Calculated properties

Q: What does PBEsol give for Pt₄Cu₃Sn (I4/mmm, no. 139)?
A: The electronic density of states near the Fermi level (within about 0.2 eV) is 0.343 states/eV per atom, the Voigt–Reuss–Hill shear modulus is 68.36 GPa, the Hill Young's modulus E_H is 185.5 GPa, the second-order elastic constant C11 is 294.4 GPa, the second-order elastic constant C12 is 167.3 GPa and the second-order elastic constant C13 is 192.2 GPa.

Q: What does PBEsol give for dihafnium sulfide (P6₃/mmc, no. 194) (remark: doubtful)?
A: The electronic density of states near the Fermi level (within about 0.2 eV) is 0.451 states/eV per atom.

Task: estimate the r²SCAN result for In₅NSb₄ (R3m, no. 160).
Answer: electronic density of states near the Fermi level (within about 0.2 eV) 0.144 states/eV per atom

Task: estimate the PBEsol result for In₂Pb (Fm3̄m, no. 225) (remark: doubtful).
Answer: electronic density of states near the Fermi level (within about 0.2 eV) 0.271 states/eV per atom

Task: estimate the SCAN result for ordered AuCd₀.₅Zn₀.₅ (P4/mmm, no. 123) (relaxed from P4/mmm).
Answer: electronic density of states near the Fermi level (within about 0.2 eV) 0.229 states/eV per atom and average band velocity magnitude at E_F 13.29 10⁵ m/s

Q: What does PBEsol give for ZnGa3 (P4/mmm) (+0.5% uniaxial strain along [110])?
A: The electronic density of states near the Fermi level (within about 0.2 eV) is 0.396 states/eV per atom, the average band velocity magnitude at E_F is 11.92 10⁵ m/s and the uniaxial stress (+ tensile, − compressive) is 0.459 GPa.

Task: estimate the r²SCAN result for V₂Al (I4/mcm, no. 140).
Answer: electronic density of states near the Fermi level (within about 0.2 eV) 0.594 states/eV per atom, spin polarization around the Fermi energy 4.65 % and largest single-site spin moment (m_max) 0.463 μ_B

Task: estimate the SOGGA11 result for PtIr₂NiGe₄ (Pm, no. 6).
Answer: electronic density of states near the Fermi level (within about 0.2 eV) 0.217 states/eV per atom

Q: What does r²SCAN give for SRO (Imma, no. 74) (ε_biax = -2% in the (010) plane)?
A: The electronic density of states near the Fermi level (within about 0.2 eV) is 0.245 states/eV per atom, the spin polarization around the Fermi energy is -95.95 %, the largest single-site spin moment (m_max) is 1.421 μ_B, the energy relative to the unstrained structure is 13.17 meV/atom and the average in-plane normal stress (+ tensile, − compressive) is -8.767 GPa.
Measurements on unstrained SrRuO3 (Pnma) find an ordered moment of 1.4 μB (for Ru, neutron powder diffraction).

Q: What does r²SCAN give for ordered Zr₀.₂₅Ti₀.₇₅N (Pm3̄m, no. 221)?
A: The electronic density of states near the Fermi level (within about 0.2 eV) is 0.434 states/eV per atom.

Task: estimate the LAK result for Mn₅Fe (Amm2, no. 38) (remark: doubtful: the average over energy may be far from the value at the Fermi level itself, and can even change the other way).
Answer: electronic density of states near the Fermi level (within about 0.2 eV) 1.171 states/eV per atom

Task: estimate the PBEsol result for PbGeSi (P3̄m1, no. 164) (remark: doubtful).
Answer: electronic density of states near the Fermi level (within about 0.2 eV) 0.515 states/eV per atom

Task: estimate the r2SCAN+rVV10 result for TaSiC₂ (R3m, no. 160).
Answer: electronic density of states near the Fermi level (within about 0.2 eV) 0.370 states/eV per atom and average band velocity magnitude at E_F 4.360 10⁵ m/s

Q: What does vdW-DF2 give for PdCo₂Pt₅Ni₂ (P2/m, no. 10)?
A: The electronic density of states near the Fermi level (within about 0.2 eV) is 1.212 states/eV per atom, the spin polarization around the Fermi energy is -44.85 % and the largest single-site spin moment (m_max) is 1.814 μ_B.

Task: estimate the PBEsol result for Zr₂Pt₂GaAl (P6̄m2, no. 187) (sheared by +2.25% between the [11̄00] and [0001] axes).
Answer: electronic density of states near the Fermi level (within about 0.2 eV) 0.539 states/eV per atom, energy relative to the unstrained structure 0.978 meV/atom and τ 0.907 GPa

Task: estimate the HSE06 result for ditantalum silicide (I4/mcm, no. 140) (+2.4% [110] uniaxial strain, lateral dimensions fixed).
Answer: electronic density of states near the Fermi level (within about 0.2 eV) 0.391 states/eV per atom

Task: estimate the HSE06 result for InGeP (R3m, no. 160).
Answer: electronic density of states near the Fermi level (within about 0.2 eV) 0.266 states/eV per atom and average band velocity magnitude at E_F 8.772 10⁵ m/s

Task: estimate the LAK result for PdZn2Al (P63/mmc).
Answer: electronic density of states near the Fermi level (within about 0.2 eV) 0.217 states/eV per atom

Q: What does AM05 give for CePt (Pm3̄m, no. 221) (remark: doubtful: the run may have ended in a false, metastable or unconverged electronic or spin state)?
A: The electronic density of states near the Fermi level (within about 0.2 eV) is 3.488 states/eV per atom, the average band velocity magnitude at E_F is 1.717 10⁵ m/s and the largest single-site spin moment (m_max) is 0.000 μ_B.

Q: What does mBEEF give for WSn₂S₂Se₄ (P3m1, no. 156) (at 3 gigapascals)?
A: The electronic density of states near the Fermi level (within about 0.2 eV) is 0.170 states/eV per atom.

Q: What does rVV10 give for NbWMoSe₆ (Cm, no. 8) (ε_biax = -1% in the (010) plane)?
A: The electronic density of states near the Fermi level (within about 0.2 eV) is 0.445 states/eV per atom, the energy relative to the unstrained structure is 1.545 meV/atom and the average in-plane normal stress (+ tensile, − compressive) is -1.168 GPa.

Q: What does PBEsol give for NbO2 (I41/amd)?
A: The electronic density of states near the Fermi level (within about 0.2 eV) is 0.248 states/eV per atom.

Q: What does BLYP give for TiMoAs2 (Pmc21)?
A: The electronic density of states near the Fermi level (within about 0.2 eV) is 0.444 states/eV per atom.

Q: What does OFR2 give for TiIrCu4 (F-43m) (+1.2% biaxial strain in the (001) plane)?
A: The electronic density of states near the Fermi level (within about 0.2 eV) is 0.799 states/eV per atom.